When monoclinic C6H2F4 (tetrafluorobenzene) (P21/c, no. 14) is calculated with r2SCAN+D3(BJ) (remark: doubtful: two programs disagree under rVV10), the c-axis lattice parameter is 6.117 Å. Experimentally, it has a = 4.472, b = 10.285, c = 6.342 Å (single crystal, 135 K, single-crystal diffraction, on the paper's own axes).
We ran DFT (PBEsol) on In3Al3P2As4 (P3m1) and found that its harmonic average of the effective mass of holes over crystal directions is 0.143 m₀ and its optical transition energy (median) is 3.899 eV.
When rhombohedral Cd4SSe2Te (R3m, no. 160) is calculated with DFT (PBEsol), the E_f is -0.51 eV/atom.
We ran rVV10 on Sn4TeS7 (P3m1) (+3% biaxial strain in the (0001) plane, other dimensions held) and found that its min. optical phonon freq. at Γ (imag. as negative) is 59.45 cm^-1.
We ran hybrid DFT (HSE06) on monoclinic CaMnF6 (C2/m, no. 12) and found that its E_f is -3.08 eV/atom.
When tetragonal HfCoIn5 (P4/mmm, no. 123) is calculated with PET-OMat-S (machine-learned potential), the V/N is 21.3 A^3/atom.
We ran rVV10 on triclinic C10H12N2O8S2 (P-1, no. 2) (external pressure of 2 GPa) and found that its V/N is 9.4 A^3/atom. Measurements on C10H12N2O8S2 (P-1) at ambient pressure find a volume of 10.53 Å³/atom (diffraction).
We ran PBEsol+SOC on Cr2PdTe6 (P-31m) (+1% uniaxial strain along [11-20]) and found that its net magnetization is 0.57 μB per atom.
When trigonal FrKNaSb (P-3m1, no. 164) is calculated with hybrid DFT (HSE06), the E_f is -0.46 eV/atom.
When hexagonal AgZn5 (P-62m, no. 189) is calculated with PET-OMAD-S (machine-learned potential), the E_f is -0.06 eV/atom.
We ran vdW-DF-cx on orthorhombic Ag6Pd2Sn3Sb (Pmm2, no. 25) (remark: doubtful: it includes the strain energy of another functional's geometry) and found that its E_f is 0.19 eV/atom.
When a 2D form of AgF (silver fluoride) (biaxially strained in plane by -2%) is calculated with LAK, the valence band maximum below the vacuum level is 5.18 eV.
When tetragonal UBiTe (P4/nmm, no. 129) is calculated with rVV10, the V/N is 31.4 A^3/atom.
When monoclinic Nb2MoWSe8 (Pm, no. 6) (+2% equibiaxial strain in (001), other strain components zero) is calculated with GFN1-xTB (tight binding) (remark: doubtful: it relaxed to a cell whose proportions differ from the given one's by over 8%), the electronic DOS in a window of about ±0.4 eV centered on the Fermi energy is 0.575 states/eV per atom, the energy relative to the unstrained structure is 7.072 meV/atom and the average in-plane normal stress (+ tensile, − compressive) is 2.898 GPa.
We ran PBEsol+DMFT on tetragonal Ti2Ge (I4/mcm, no. 140) and found that its largest long-lived d-shell local moment in the paramagnetic state is 0.111 μ_B, its largest instantaneous d-shell magnetic moment is 1.650 μ_B and its ratio of the quasiparticle effective mass to the band mass is 1.183.
When tetragonal Mo8Ru (I4/mmm, no. 139) is calculated with SevenNet-0 (machine-learned potential), the V/N is 15.7 A^3/atom.
We ran PET-OMat-S (machine-learned potential) on orthorhombic Na3PSe4 (sodium tetraselenophosphate) (Pmn21, no. 31) and found that its V/N is 31.0 A^3/atom.
When tetragonal TaW4Ru4 (I4/mmm, no. 139) is calculated with hybrid DFT (HSE06), the V/N is 15.2 A^3/atom.
We ran r2SCAN+rVV10 on monoclinic Ti3Ta7 (C2/m, no. 12) and found that its electronic DOS in a window of about ±0.2 eV centered on the Fermi energy is 1.578 states/eV per atom.
When InCuSb (F-43m) is calculated with SevenNet-0 (machine-learned potential) (remark: without LO-TO splitting), the top zone-centre optical mode is 103 cm^-1.
We ran HSEsol on TiFe6Ge4Si2 (P6/mmm) (+1.5% uniaxial strain along [1-100]) and found that its theoretical electronic band gap is 0.00 eV.
We ran OFR2 on monoclinic InSnBi (Cm, no. 8) (remark: doubtful: it includes the strain energy of another functional's geometry) and found that its E_f is 0.08 eV/atom.
We ran DFT (r2SCAN) on tetragonal Ba7AlBi2O2 (I4/mmm, no. 139) and found that its E_f is -1.49 eV/atom.
When tetragonal PdAu4Ag3 (I4/mmm, no. 139) (+2.4% equibiaxial strain in (001), other strain components zero) is calculated with DFT (r2SCAN), the mean nearest-neighbour (NN) spacing is 2.909 Å, the minimum first-shell distance around Au is 2.898 Å and the d_max from Au to its first coordination shell is 2.961 Å.
We ran PET-OMat-S (machine-learned potential) on tetragonal BaPdIrSi2 (I-4m2, no. 119) (remark: without LO-TO splitting) and found that its top zone-centre optical mode is 318 cm^-1.
We ran HSE12s on Mo5Co (C2/m) and found that its theoretical electronic band gap is 0.00 eV.
We ran HSEsol on monoclinic Ba3Cu6SiGe2 (C2/m, no. 12) (C2/m chemical order, 67% hetero-pairs) and found that its electronic DOS in a window of about ±0.4 eV centered on the Fermi energy is 0.328 states/eV per atom.
We ran DFT (r2SCAN) on hexagonal Nb4LiAlC2 (P-6m2, no. 187) and found that its V/N is 15.2 A^3/atom.
We ran DFT (PBEsol) on H-type lanthanum disilicate ([010] axis strained by +1.5%, remaining dimensions unchanged) (remark: without LO-TO splitting) and found that its top zone-centre optical mode is 998 cm^-1.
We ran DFT (PBEsol) on NiGe (C2/m) (+0.5% biaxial strain in the (001) plane) and found that its electronic DOS in a window of about ±0.2 eV centered on the Fermi energy is 0.392 states/eV per atom, its energy relative to the unstrained structure is 0.525 meV/atom and its average in-plane normal stress (+ tensile, − compressive) is 1.280 GPa.
When tetragonal ordered HgTe0.5S0.5 (P4/mmm, no. 123) is calculated with DFT-LDA, the V/N is 23.6 A^3/atom.
When orthorhombic CaEuFe4Si4 (Cmmm, no. 65) (-3% equibiaxial strain in (010), other strain components zero) is calculated with hybrid DFT (HSE06), the electronic DOS in a window of about ±0.2 eV centered on the Fermi energy is 0.308 states/eV per atom, the spin polarisation near the Fermi level is 25.81 % and the max. atomic spin moment m_s is 6.837 μ_B.